[r²SCAN + spin-orbit coupling] Mo2WSe4S2 (#156) (remark: The undoped crystal's own electrons and holes change the coefficient by 10 μV/K or more up to 10¹⁹ per cm³ at 900 K, and the second set's often at heavier doping and lower temperature too. Those values hang on the gap, and on giving electrons and holes the same relaxation time. r2SCAN usually makes a gap too narrow. HSE06 gives these bands a gap of 1.13 eV): Seebeck coefficient Sc of the undoped material at 600 K = 812 μV K⁻¹, Seebeck coefficient Sc of the undoped material at 900 K = 421 μV K⁻¹
[r²SCAN+rVV10] lizardite-1T (Mg3Si2O9H4), temperature: 300 K: lattice thermal conductivity (κl) along [100] = 24 W m⁻¹ K⁻¹, κph ∥ b = 24 W m⁻¹ K⁻¹ [experiment: thermal conductivity 2.33 W/(m K) (lizardite, 298 K)]
[r²SCAN] IrCaSiN (#129): size of the Ir NMR quadrupolar coupling CQ = 672 MHz, highest nuclear quadrupole resonance frequency of iridium = 336 MHz
[r²SCAN+rVV10 shifted to the HSE06 gap] V2GaBiS6 (#11): refractive index for 589 nm light polarised parallel to the a-axis = 2.75, index of refraction at 589 nm for light polarized perpendicular to the ab-plane = 3.35, refractive index nb at 589 nm = 3.88
[r²SCAN] In4AuLa (#63): Vzz(Au) = 2.35 ×10²¹ V/m², EFG asymmetry parameter η at the Au site = 0.43
[HSE06] BeAg2GeSe4 (#82), selenium antisite on the germanium site (Se_Ge): trap level Et − Ev (1+/0) = 0.34 eV, trap depth Ec − Et (1+/0) = 1.36 eV, trap level Et − Ev (0/1−) = 1.27 eV, trap depth Ec − Et (0/1−) = 0.43 eV, trap level Et − Ev (1−/2−) = 1.51 eV, trap depth Ec − Et (1−/2−) = 0.18 eV
[r²SCAN + spin-orbit coupling] GaCrTaO6 (P42nm): magnetocrystalline anisotropy constant = 0.031 MJ/m³, anisotropy energy E_ani = 0.018 meV per magnetic atom
[HSE06] Rb6OCl3 (#167): calculated band gap = 0.71 eV
[HSE06 + spin-orbit coupling] CdCs3Br5 (#140), electron transport: S (900 K, doping 1e+21 cm⁻³) = -22 μV K⁻¹
[HSE06] stannite Cu2HgGeS4 (I-42m), Ge on Cu's site (remark: further charges may be stable): trap level Et − Ev (3+/1+) = 0.22 eV, trap depth Ec − Et (3+/1+) = 0.87 eV, trap level Et − Ev (1+/0) = 1.08 eV, trap depth Ec − Et (1+/0) = 0.00 eV
[r²SCAN with HSE06 band edges] NbYO4 (#12), oxygen monovacancy (V_O), 4i site at (0.13, 0, 0.97) (remark: further charges may be stable; By its imaginary polar vibration the perfect crystal would distort at 0 K, and these numbers are for the undistorted form): trap depth Ec − Et (2+/1+) = 0.65 eV, trap depth Ec − Et (1+/0) = 0.65 eV
[r²SCANh] AgTi2 (#139): formation energy = -0.02 eV per atom [experiment: formation enthalpy -6.901 kJ/mol (powder, direct synthesis calorimetry)]